Calculated properties

* Ni8InSn2(001) surface (space group Immm, orthorhombic), 5.5 Å thick film: PBEsol density of states N(E) averaged over approximately E_F ± 0.2 eV 1.094 states/eV per atom
* ZrPt6Zn5(010) surface (space group Cmmm, orthorhombic), 12.0 Å thick film: vdW-DF2 density of states N(E) averaged over approximately E_F ± 0.2 eV 0.505 states/eV per atom
* Ti2Co2Cu(100) surface (space group P4/mbm, tetragonal), 10.0 Å thick film: PBEsol density of states N(E) averaged over approximately E_F ± 0.2 eV 0.967 states/eV per atom
* Sc3Ru2PdIn3(10-10) surface (space group P-62m, hexagonal), 13.2 Å thick film: r2SCAN+SOC density of states N(E) averaged over approximately E_F ± 0.2 eV 0.743 states/eV per atom
* Mn3Sn (space group P63/mmc): BLYP density of states N(E) averaged over approximately E_F ± 0.2 eV 1.012 states/eV per atom, spin polarisation near the Fermi level 19.55 %, highest spin magnetic moment among all atomic sites 1.634 μB [experiment: ordered moment 3 μB (for Mn, by neutron diffraction)]
* MoReS3Se (space group P2/m, monoclinic), sheet, layer count 3: LDA density of states N(E) averaged over approximately E_F ± 0.2 eV 0.501 states/eV per atom
* Mg2YAu2 (space group I4/mmm), (100) surface, 6.1 Å film: TM density of states N(E) averaged over approximately E_F ± 0.2 eV 0.649 states/eV per atom
* RhAl3 (space group P63/mmc): optB86b-vdW density of states N(E) averaged over approximately E_F ± 0.2 eV 0.210 states/eV per atom